r2SCAN+U gives tetragonal Ca1 Co2 O4 in No. 88 a cell volume per atom of 11 A^3/atom. r²SCAN gives trigonal Li4 Mg1 Si1 in No. 164 a cell volume per atom of 17 A^3/atom. r²SCAN predicts that TaMnIr2 in P4/mmm has a cell volume per atom of 15 A^3/atom. r²SCAN gives cubic Ag1 Au1 Zn2 in No. 225 a cell volume per atom of 16 A^3/atom. Experimentally, Ag1 Au1 Zn2 (Fm-3m) has a volume of 15.60 Å³/atom (diffraction). HSE gives wurtzite-stannite Cu2HgSiS4 a cell volume per atom of 20 A^3/atom. r²SCAN predicts that Ti6Co5Cu in Immm has a cell volume per atom of 14 A^3/atom. r2SCAN+rVV10 predicts that tetragonal Ca8 P5 Se1 in No. 82 has a cell volume per atom of 24 A^3/atom. r²SCAN gives orthorhombic B4 Cr1 in No. 58 a cell volume per atom of 7 A^3/atom. Experiment gives B4 Cr1 (Immm) a volume of 7.48 Å³/atom (293 K, diffraction). r²SCAN predicts that hexagonal Ag2 Nd1 Zn3 in No. 191 has a cell volume per atom of 19 A^3/atom. r²SCAN predicts that CuAl2O4 in Fd-3m has a cell volume per atom of 9 A^3/atom. In experiments on CuAl2O4 (Fd-3m), the volume is 9.33 Å³/atom (diffraction). r2SCANh gives monoclinic ordered Zn2Ta1.75Nb0.25O7 in No. 8 a cell volume per atom of 13 A^3/atom. r²SCAN predicts that tetragonal Mn1 Mo1 V4 in No. 123 has a cell volume per atom of 13 A^3/atom.